First-principles data

Compound & Symmetry & Case & Theory & Atomic volume [Å3/atom] & experimental value \\
\hline
zinc-blende gallium mononitride & F$\bar{4}$3m & - & PBEsol & 11.4 & GaN (P63mc): volume = 11.52 Å³/atom (diffraction) \\
MgCN$_{2}$ (magnesium carbodiimide) & P6$_{3}$/mmc & at 3 gigapascals & r2SCAN & 10.5 & - \\
ZrZnBi intermetallic & I4/mmm & - & r2SCAN+D3(BJ)+SOC & 22.3 & - \\
ZrW$_{2}$Mo$_{5}$ intermetallic & I4/mmm & - & HSE06 & 16.1 & - \\
D019 MoIr$_{3}$ & - & (11$\bar{2}$0) biaxial strain, ε = +1.2% & OFR2 & 14.5 & unstrained MoIr3 (P63/mmc): volume = 14.29 Å³/atom (diffraction) \\
AgPO$_{3}$ (silver(I) metaphosphate) & C2/m & - & BEEF-vdW & 11.6 & AgPO3 (P21/c): volume = 13.24 Å³/atom (293 K, diffraction) \\
Fe3GaAl2 & P4/mmm & - & PET-OMat-S (machine-learned potential) & 12.0 & - \\
VPd intermetallic & P2/m & - & vdW-DF3-opt1 & 13.7 & - \\
Hg2SnSiAs4 & I-42m & - & r2SCAN & 26.3 & - \\
YNiB2 & Amm2 & - & r2SCAN & 13.6 & - \\
Si2CGe & P-4m2 & -0.5% uniaxial strain along [100] & r2SCAN & 15.0 & - \\
TiAs & P63/mmc & - & LDA & 16.4 & - \\
YRhPtPd intermetallic & Pmmm & - & r2SCAN & 16.8 & - \\
W$_{3}$S$_{8}$O & Cmmm & at 6 gigapascals & PBEsol & 24.4 & - \\
Mo$_{3}$S$_{4}$SeTe & Cm & at 2 gigapascals & LDA & 18.1 & - \\
CuAl2-type Ta$_{2}$Ni & - & - & BEEF-vdW & 15.8 & volume = 15.55 Å³/atom (diffraction) \\
TaZr2MoP4 & Pmm2 & - & OFR2 & 16.7 & - \\
Pt$_{2}$Al$_{3}$ intermetallic & I4/mmm & - & HSEsol & 14.4 & - \\
MgSiO3 & R3c & at 6 GPa & rMS-RPBEl & 8.4 & MgSiO3 (Pbca) at ambient pressure: volume = 10.39 Å³/atom (diffraction) \\
bcc molybdenum & - & under uniaxial strain of +3% in the [001] direction & PET-MAD-S 1.6 (machine-learned potential) & 16.0 & unstrained Mo (Im-3m): volume = 15.59 Å³/atom (diffraction) \\
manganese telluride (MnTe$_{5}$) & P2/m & - & r2SCAN & 31.7 & - \\
Ca2CoNiN2 & Pmmm & - & MACE-MPA-0 (machine-learned potential) & 14.9 & - \\
LaPbSbO6 & P312 & at 20 GPa & BLYP & 13.7 & - \\
PdCuGa$_{4}$ intermetallic & P4/mmm & - & PBEsol & 16.4 & - \\